With r²SCAN+rVV10, we obtain for Th6Sb3AsP2 [C2/m] a plasma energy of 2.54 eV, an rms Fermi velocity ⟨v_F²⟩^(1/2) of 4.30 ×10⁵ m/s, a product of electrical resistivity ρ and carrier mean free path λ of 34.5 ×10⁻¹⁶ Ω m², a ħω_p,min of 1.42 eV, a largest principal value of ωp of 2.96 eV and a resistivity × MFP along the best axis of 25.8 ×10⁻¹⁶ Ω m². With r2SCAN meta-GGA, we obtain for monoclinic Sc4Sb2AsSe [P2/m] a plasma energy of 3.55 eV, an rms Fermi velocity ⟨v_F²⟩^(1/2) of 6.25 ×10⁵ m/s, a product of electrical resistivity ρ and carrier mean free path λ of 24.5 ×10⁻¹⁶ Ω m², a ħω_p,min of 3.43 eV, a largest principal value of ωp of 3.64 eV and a resistivity × MFP along the best axis of 23.6 ×10⁻¹⁶ Ω m². With r2SCAN meta-GGA, we obtain for rhombohedral KTiS2 [R-3m] a plasma energy of 1.49 eV, an rms Fermi velocity ⟨v_F²⟩^(1/2) of 2.51 ×10⁵ m/s, a product of electrical resistivity ρ and carrier mean free path λ of 56.5 ×10⁻¹⁶ Ω m², a ħω_p,min of 0.02 eV, a largest principal value of ωp of 1.83 eV and a resistivity × MFP along the best axis of 37.7 ×10⁻¹⁶ Ω m². With r2SCAN meta-GGA, we obtain for tetragonal ScNi9Sb2 [P4/mmm] a plasma energy of 2.18 eV, an rms Fermi velocity ⟨v_F²⟩^(1/2) of 2.49 ×10⁵ m/s, a product of electrical resistivity ρ and carrier mean free path λ of 27.3 ×10⁻¹⁶ Ω m², a ħω_p,min of 1.38 eV, a largest principal value of ωp of 2.48 eV and a resistivity × MFP along the best axis of 21.3 ×10⁻¹⁶ Ω m². Calculations on Mg3AgAu2 [P4/mmm] with r2SCAN meta-GGA yield a plasma energy of 8.07 eV, an rms Fermi velocity ⟨v_F²⟩^(1/2) of 12.8 ×10⁵ m/s, a product of electrical resistivity ρ and carrier mean free path λ of 9.99 ×10⁻¹⁶ Ω m², a ħω_p,min of 7.87 eV, a largest principal value of ωp of 8.17 eV and a resistivity × MFP along the best axis of 9.66 ×10⁻¹⁶ Ω m². Calculations on Ba2Zn3Al [Fmmm] with r2SCAN meta-GGA yield a plasma energy of 3.45 eV, an rms Fermi velocity ⟨v_F²⟩^(1/2) of 4.16 ×10⁵ m/s, a product of electrical resistivity ρ and carrier mean free path λ of 20.9 ×10⁻¹⁶ Ω m², a ħω_p,min of 2.41 eV, a largest principal value of ωp of 3.97 eV and a resistivity × MFP along the best axis of 16.9 ×10⁻¹⁶ Ω m². Calculations on cubic NbCr [Pm-3m] with r2SCAN meta-GGA yield a plasma energy of 7.02 eV, an rms Fermi velocity ⟨v_F²⟩^(1/2) of 5.44 ×10⁵ m/s, a product of electrical resistivity ρ and carrier mean free path λ of 5.94 ×10⁻¹⁶ Ω m² and a degree of spin polarization of the current of -38 %. With r2SCAN meta-GGA, we obtain for Ca2Pt2Sn [Immm] a plasma energy of 4.44 eV, an rms Fermi velocity ⟨v_F²⟩^(1/2) of 6.00 ×10⁵ m/s, a product of electrical resistivity ρ and carrier mean free path λ of 17.3 ×10⁻¹⁶ Ω m², a ħω_p,min of 2.56 eV, a largest principal value of ωp of 6.78 eV and a resistivity × MFP along the best axis of 8.33 ×10⁻¹⁶ Ω m². Calculations on Fe2CoIr9 [P4/mmm] with r2SCAN meta-GGA yield a plasma energy of 4.55 eV, an rms Fermi velocity ⟨v_F²⟩^(1/2) of 3.69 ×10⁵ m/s, a product of electrical resistivity ρ and carrier mean free path λ of 9.72 ×10⁻¹⁶ Ω m², a ħω_p,min of 3.98 eV, a largest principal value of ωp of 4.81 eV and a resistivity × MFP along the best axis of 8.96 ×10⁻¹⁶ Ω m². With r2SCAN meta-GGA, we obtain for orthorhombic CaHgSi [Cmcm] a plasma energy of 4.71 eV, an rms Fermi velocity ⟨v_F²⟩^(1/2) of 7.80 ×10⁵ m/s, a product of electrical resistivity ρ and carrier mean free path λ of 18.6 ×10⁻¹⁶ Ω m², a ħω_p,min of 3.21 eV, a largest principal value of ωp of 5.84 eV and a resistivity × MFP along the best axis of 12.6 ×10⁻¹⁶ Ω m². With r2SCAN meta-GGA, we obtain for La3Pd2Si2N3 [I4/mmm] a plasma energy of 3.68 eV, an rms Fermi velocity ⟨v_F²⟩^(1/2) of 4.74 ×10⁵ m/s, a product of electrical resistivity ρ and carrier mean free path λ of 18.2 ×10⁻¹⁶ Ω m², a ħω_p,min of 2.39 eV, a largest principal value of ωp of 4.18 eV and a resistivity × MFP along the best axis of 14.2 ×10⁻¹⁶ Ω m². Calculations on orthorhombic Ca2Au3Bi [Pmm2] with r2SCAN meta-GGA yield a plasma energy of 4.93 eV, an rms Fermi velocity ⟨v_F²⟩^(1/2) of 8.29 ×10⁵ m/s, a product of electrical resistivity ρ and carrier mean free path λ of 18.1 ×10⁻¹⁶ Ω m², a ħω_p,min of 4.34 eV, a largest principal value of ωp of 5.84 eV and a resistivity × MFP along the best axis of 15.4 ×10⁻¹⁶ Ω m². With r2SCAN meta-GGA, we obtain for orthorhombic Nb14WAu [Cmmm] a plasma energy of 5.19 eV, an rms Fermi velocity ⟨v_F²⟩^(1/2) of 4.42 ×10⁵ m/s, a product of electrical resistivity ρ and carrier mean free path λ of 8.76 ×10⁻¹⁶ Ω m², a ħω_p,min of 4.62 eV, a largest principal value of ωp of 6.04 eV and a resistivity × MFP along the best axis of 6.59 ×10⁻¹⁶ Ω m². Calculations on monoclinic NiInNbSe3 [P21/m] with r2SCAN meta-GGA yield a plasma energy of 0.61 eV, an rms Fermi velocity ⟨v_F²⟩^(1/2) of 1.78 ×10⁵ m/s, a product of electrical resistivity ρ and carrier mean free path λ of 262 ×10⁻¹⁶ Ω m², a ħω_p,min of 0.37 eV, a largest principal value of ωp of 0.89 eV and a resistivity × MFP along the best axis of 132 ×10⁻¹⁶ Ω m². With r2SCAN meta-GGA, we obtain for trigonal BaCeZn2Si2 [P-3m1] a plasma energy of 1.85 eV, an rms Fermi velocity ⟨v_F²⟩^(1/2) of 2.16 ×10⁵ m/s, a product of electrical resistivity ρ and carrier mean free path λ of 34.8 ×10⁻¹⁶ Ω m², a ħω_p,min of 0.97 eV, a largest principal value of ωp of 2.15 eV and a resistivity × MFP along the best axis of 26.6 ×10⁻¹⁶ Ω m². With r²SCAN+rVV10, we obtain for monoclinic La6Sb3P2Se [C2/m] a plasma energy of 2.65 eV, an rms Fermi velocity ⟨v_F²⟩^(1/2) of 6.07 ×10⁵ m/s, a product of electrical resistivity ρ and carrier mean free path λ of 43.1 ×10⁻¹⁶ Ω m², a ħω_p,min of 2.46 eV, a largest principal value of ωp of 2.78 eV and a resistivity × MFP along the best axis of 38.7 ×10⁻¹⁶ Ω m². Calculations on tetragonal HfMnGe [I4/mmm] with r2SCAN meta-GGA yield a plasma energy of 3.28 eV, an rms Fermi velocity ⟨v_F²⟩^(1/2) of 3.34 ×10⁵ m/s, a product of electrical resistivity ρ and carrier mean free path λ of 16.0 ×10⁻¹⁶ Ω m², a ħω_p,min of 2.42 eV, a largest principal value of ωp of 3.64 eV and a resistivity × MFP along the best axis of 13.0 ×10⁻¹⁶ Ω m². With r2SCAN meta-GGA, we obtain for MgInSn [I4mm] a plasma energy of 8.76 eV, an rms Fermi velocity ⟨v_F²⟩^(1/2) of 12.7 ×10⁵ m/s, a product of electrical resistivity ρ and carrier mean free path λ of 8.56 ×10⁻¹⁶ Ω m², a ħω_p,min of 7.38 eV, a largest principal value of ωp of 9.38 eV and a resistivity × MFP along the best axis of 7.89 ×10⁻¹⁶ Ω m². With r2SCAN meta-GGA, we obtain for hexagonal Y3Mg3CuAuAl [P-6] a plasma energy of 3.34 eV, an rms Fermi velocity ⟨v_F²⟩^(1/2) of 4.24 ×10⁵ m/s, a product of electrical resistivity ρ and carrier mean free path λ of 20.3 ×10⁻¹⁶ Ω m², a ħω_p,min of 1.89 eV, a largest principal value of ωp of 5.14 eV and a resistivity × MFP along the best axis of 8.39 ×10⁻¹⁶ Ω m². Calculations on monoclinic La6Ge2Se3S [C2/m] with r²SCAN+rVV10 yield a plasma energy of 3.26 eV, an rms Fermi velocity ⟨v_F²⟩^(1/2) of 5.97 ×10⁵ m/s, a product of electrical resistivity ρ and carrier mean free path λ of 28.4 ×10⁻¹⁶ Ω m², a ħω_p,min of 3.19 eV, a largest principal value of ωp of 3.35 eV and a resistivity × MFP along the best axis of 27.2 ×10⁻¹⁶ Ω m². Calculations on tetragonal WNiRhPt [I-4m2] with r2SCAN meta-GGA yield a plasma energy of 4.98 eV, an rms Fermi velocity ⟨v_F²⟩^(1/2) of 4.89 ×10⁵ m/s, a product of electrical resistivity ρ and carrier mean free path λ of 10.2 ×10⁻¹⁶ Ω m², a ħω_p,min of 4.83 eV, a largest principal value of ωp of 5.27 eV and a resistivity × MFP along the best axis of 8.53 ×10⁻¹⁶ Ω m². Calculations on La12In3Sn [P4/mmm] with r2SCAN meta-GGA yield a plasma energy of 3.13 eV, an rms Fermi velocity ⟨v_F²⟩^(1/2) of 3.24 ×10⁵ m/s, a product of electrical resistivity ρ and carrier mean free path λ of 17.8 ×10⁻¹⁶ Ω m², a ħω_p,min of 3.00 eV, a largest principal value of ωp of 3.19 eV and a resistivity × MFP along the best axis of 16.8 ×10⁻¹⁶ Ω m². With r2SCAN meta-GGA, we obtain for epsilon-NbN [P63/mmc] a plasma energy of 2.47 eV, an rms Fermi velocity ⟨v_F²⟩^(1/2) of 4.41 ×10⁵ m/s, a product of electrical resistivity ρ and carrier mean free path λ of 36.0 ×10⁻¹⁶ Ω m², a ħω_p,min of 2.46 eV, a largest principal value of ωp of 2.49 eV and a resistivity × MFP along the best axis of 35.6 ×10⁻¹⁶ Ω m². When NbN (Fm-3m) is measured, the plasma energy is 9.15 eV (film, Drude-Lorentz fit to a published dielectric function). With r2SCAN meta-GGA, we obtain for tetragonal La2Ir4As3P [P-4m2] a plasma energy of 3.29 eV, an rms Fermi velocity ⟨v_F²⟩^(1/2) of 4.47 ×10⁵ m/s, a product of electrical resistivity ρ and carrier mean free path λ of 21.4 ×10⁻¹⁶ Ω m², a ħω_p,min of 2.44 eV, a largest principal value of ωp of 3.65 eV and a resistivity × MFP along the best axis of 17.4 ×10⁻¹⁶ Ω m².